{"compound": "monoclinic palladium bromide (PdBr3)", "space_group": "C2/c", "method": "r2SCAN+rVV10", "energy above the ground-state hull [meV/atom]": 0.0, "atomisation energy per atom [eV atom⁻¹]": 2.57, "mass per unit volume [g/cm3]": 5.52}
{"compound": "AgAl4Te7", "space_group": "Pmn21", "method": "r2SCAN+rVV10", "EFG V_zz (Ag) [×10²¹ V/m²]": 13.9, "η_Q(Ag)": 0.21}
{"compound": "monoclinic C16H14", "space_group": "C2/c", "method": "r2SCAN+rVV10", "volume per atom [A^3/atom]": 8, "expt.": "volume 8.54 Å³/atom (223 K, diffraction)"}
{"compound": "MgAg2Bi", "space_group": "P4/mmm", "method": "r2SCAN", "ε_2 at 3 eV excluding the intraband (Drude) term": 14, "ε_2 at 5 eV excluding the intraband (Drude) term": 3.0}
{"compound": "rhombohedral Sc8CN3S4", "space_group": "R-3m", "method": "r2SCAN", "real part ε_1 of the complex permittivity for 633 nm light": 3.8, "optical dielectric constant (imaginary part, 633 nm)": 3.3}
{"compound": "triclinic C8H18N10S2", "space_group": "P-1", "method": "r2SCAN+rVV10", "stiffness matrix element C11 [GPa]": 24.0, "stiffness matrix element C12 [GPa]": 16.1, "stiffness matrix element C13 [GPa]": 9.8, "stiffness matrix element C22 [GPa]": 31.4, "stiffness matrix element C23 [GPa]": 14.7, "stiffness matrix element C33 [GPa]": 23.5}
{"compound": "monoclinic potassium calcium copper chloride (KCaCuCl4)", "space_group": "P21/m", "method": "r2SCAN+rVV10", "conduction-band density-of-states effective mass [m0]": 0.47, "effective density of states in the conduction band at room temperature [cm⁻³]": 8e+18, "energy separation to the next conduction band [eV]": 0.99, "effective mass of holes [m0]": 4.3, "hole density-of-states effective mass [m0]": 7.3, "effective DOS N_v (T = 300 K) [cm⁻³]": 5e+20}
{"compound": "Ga4NbO8", "space_group": "C2/m", "method": "r2SCAN", "number of electrons in occupied 4s states per Ga atom": 0.5, "centroid of the occupied Ga 4s PDOS (E_VBM = 0) [eV]": -9.22, "number of electrons in occupied 4p states per Ga atom": 0.7, "centroid of the occupied Ga 4p PDOS (E_VBM = 0) [eV]": -7.05, "number of electrons in occupied 4d states per Nb atom": 2.8, "centroid of the occupied Nb 4d PDOS (E_VBM = 0) [eV]": -5.22}
{"compound": "monoclinic lithium molybdenum oxide (LiMoO2)", "space_group": "C2/m", "method": "r2SCAN+U", "electron effective mass m* [m0]": 4.60}
{"compound": "hexagonal strontium platinum antimonide (SrPtSb)", "space_group": "P63/mmc", "method": "r2SCAN+rVV10", "Sr 4d projected DOS at the Fermi level (states/eV per Sr atom)": 0.31, "Pt 5d projected DOS at the Fermi level (states/eV per Pt atom)": 0.45, "Sb 5s projected DOS at the Fermi level (states/eV per Sb atom)": 0.025, "Sb 5p projected DOS at the Fermi level (states/eV per Sb atom)": 0.70}
{"compound": "orthorhombic AcNiGa2 intermetallic", "space_group": "Cmmm", "method": "r2SCAN", "volume per atom [A^3/atom]": 21}
{"compound": "LaAu2Al4", "space_group": "Pnma", "method": "r2SCAN", "EFG V_zz (La) [×10²¹ V/m²]": 7.55, "η_Q(La)": 0.71, "absolute value of eQV_zz/h at the lanthanum nucleus [MHz]": 37.6, "maximum lanthanum nuclear quadrupole resonance (NQR) frequency [MHz]": 7.62}
{"compound": "tetragonal V3Mn2Ru intermetallic", "space_group": "P4/mmm", "method": "r2SCAN", "G [GPa]": 93.8, "E-modulus [GPa]": 222, "negative ratio of transverse to axial strain": 0.18, "mass per unit volume [g/cm3]": 7.53, "bulk modulus B [GPa]": 117, "universal anisotropic index": 0.02}
{"compound": "orthorhombic Sc2MnCuGa4 intermetallic", "space_group": "Amm2", "method": "r2SCAN", "stiffness matrix element C11 [GPa]": 168, "stiffness matrix element C12 [GPa]": 86.4, "stiffness matrix element C13 [GPa]": 49.0, "stiffness matrix element C22 [GPa]": 175, "stiffness matrix element C23 [GPa]": 43.6, "stiffness matrix element C33 [GPa]": 163}
{"compound": "tetragonal vanadium tungsten silicide (VW4Si10)", "space_group": "I4/mmm", "method": "r2SCAN", "magnetic moment [μB per atom]": 0.0}
{"compound": "tetragonal strontium lanthanum scandium oxide (SrLaScO4)", "space_group": "I4mm", "method": "r2SCAN", "number of electrons in occupied 2p states per O atom": 5.0, "centroid of the occupied O 2p PDOS (E_VBM = 0) [eV]": -1.45}